Formula & Symmetry & Case & Method & Enthalpy of formation [eV/atom] & lab value \\
\hline
chalcopyrite BeSiP$_2$ & - & - & r²SCAN+rVV10 & -0.45 & - \\
KLiMgSe2 & I-4m2 & - & DFT-HSE06 & -1.41 & - \\
tetragonal Li$_4$CoH$_5$ & I4/m, No. 87 & - & DFT-r2SCAN & -0.38 & - \\
tetragonal LuY$_3$In$_4$(AsO$_4$)$_8$ & I$\bar{4}$2m, No. 121 & - & B3LYP & -1.98 & - \\
orthorhombic Pd$_4$Au & Immm, No. 71 & - & DFT-r2SCAN & -0.03 & - \\
1T-titanium(IV) sulfide & - & - & r²SCAN+rVV10 & -1.51 & formation enthalpy -407 kJ/mol (powder, thermochemical tables of Kubaschewski et al.) \\
RbCaH3 & Pm-3m & - & DFT-r2SCAN & -0.50 & - \\
tetragonal Zr$_3$GeO$_8$ & I$\bar{4}$2m, No. 121 & - & DFT-PBEsol & -3.08 & - \\
GaV2O6 & Cm & - & r²SCAN+U & -2.25 & - \\
orthorhombic YSc$_2$Mg$_2$ & Cmcm, No. 63 & - & DFT-PBEsol & -0.03 & - \\
monoclinic potassium digermanate & C2/c, No. 15 & - & DFT-HSE06 & -1.80 & - \\
orthorhombic SrPd$_5$Sn$_3$ & Cmcm, No. 63 & - & DFT-r2SCAN & -0.60 & - \\
tetragonal Mg$_{36}$MnIr$_{17}$ & P4/mmm, No. 123 & - & DFT-r2SCAN & -0.33 & - \\
Cd24Zn7RuO32 & Cm & - & DFT-r2SCAN & -1.24 & - \\
Hf4NiN2 & Cmcm & - & DFT-r2SCAN & -1.32 & - \\
monoclinic FeCo$_6$Ge$_3$ & P2$_1$/m, No. 11 & - & DFT-r2SCAN & 0.00 & - \\
behierite (tantalum orthoborate) & - & - & DFT-HSE06 & -2.80 & - \\
triclinic Mg$_{32}$MoPt$_{16}$Sn$_{15}$ & P1, No. 1 & - & DFT-r2SCAN & -0.57 & - \\
orthorhombic Ti$_2$NbGa & Cmcm, No. 63 & - & DFT-r2SCAN & -0.36 & - \\
TiN & P63/mmc & no spin & DFT-r2SCAN & -1.91 & TiN (Fm-3m): formation enthalpy -337.6 kJ/mol (298.15 K) \\
orthorhombic Au$_4$Tl$_3$Sn$_4$ & Immm, No. 71 & - & DFT-r2SCAN & -0.09 & - \\
rhombohedral YNi$_6$Ge$_4$ & R$\bar{3}$m, No. 166 & - & DFT-r2SCAN & -0.34 & - \\
NiOsSb4 & P2/m & - & r²SCAN+rVV10 & -0.10 & - \\
cubic UNi & I2$_1$3, No. 199 & - & DFT-r2SCAN & -0.25 & - \\
orthorhombic Ca$_2$ScO$_3$ & Immm, No. 71 & - & DFT-r2SCAN & -3.13 & - \\
Tb(SO3)Cl & Pnma & - & r²SCAN+rVV10 & -2.44 & - \\
cubic Y$_3$BiO & Pm$\bar{3}$m, No. 221 & - & r²SCAN+rVV10 & -1.49 & - \\
CsInF3 & Fm-3m & - & DFT-r2SCAN & -2.73 & - \\
cubic Pd$_{32}$O & P$\bar{4}$3m, No. 215 & no spin & DFT-r2SCAN & 0.03 & - \\
BaPb3O4 & P-62c & - & DFT-r2SCAN & -1.68 & - \\
CaSnF6 & R-3 & - & r²SCAN+rVV10 & -3.35 & - \\
rhombohedral Mg$_2$Pt$_3$Si & R$\bar{3}$m, No. 166 & - & DFT-r2SCAN & -0.87 & - \\